Simulation summary

## Cd1 Hg1 S1 Te1 [P3m1, no. 156], -0.5% uniaxial strain along [0001]
PBE+D3(BJ) results
mean atomic volume: 30.0 Å³/atom

## 1T-PtSe2 [P-3m1]
rev-vdW-DF2 results
mean atomic volume: 20.6 Å³/atom
measured: volume 20.18 Å³/atom (diffraction)

## Ba2 Nb1 O6 Sn1 [P4/mmm, no. 123]
SevenNet-l3i5 (machine-learned potential) results
mean atomic volume: 14.7 Å³/atom

## Nb1 S4 Ti1 [P3̄m1, no. 164]
PBE+D3(BJ) results
mean atomic volume: 18.1 Å³/atom

## Cd1 Hf2 O6 Sr1 [Fm3̄m, no. 225]
SevenNet-l3i5 (machine-learned potential) results
mean atomic volume: 14.0 Å³/atom

## Co1 Ga5 Y1 [P4/mmm, no. 123], +3% biaxial strain in the (001) plane
PET-OMAD-S (machine-learned potential) results
mean atomic volume: 17.3 Å³/atom

## scheelite LuNbO₄ [I4₁/a, no. 88], at 5 GPa
DFT (PBEsol) results
mean atomic volume: 11.3 Å³/atom

## Pb3Si3N8 [Pm]
PET-MAD-S 1.6 (machine-learned potential) results
mean atomic volume: 13.9 Å³/atom

## cooperite (PtS), +1.5% biaxial strain in the (001) plane
r2SCAN meta-GGA results
mean atomic volume: 19.0 Å³/atom
measured: unstrained PtS (P42/mmc): volume 18.36 Å³/atom (diffraction)

## ScTaB2 [Pmn21], +1.5% uniaxial strain along [010]
PET-MAD-S 1.6 (machine-learned potential) results
mean atomic volume: 12.1 Å³/atom

## Al1 Mn8 Nb3 [P3m1, no. 156], -1% biaxial strain in the (0001) plane
DFT (PBE) results
mean atomic volume: 12.7 Å³/atom

## In4NP3 [R3m]
MACE-MPA-0+D3(BJ) (machine-learned potential) results
mean atomic volume: 23.1 Å³/atom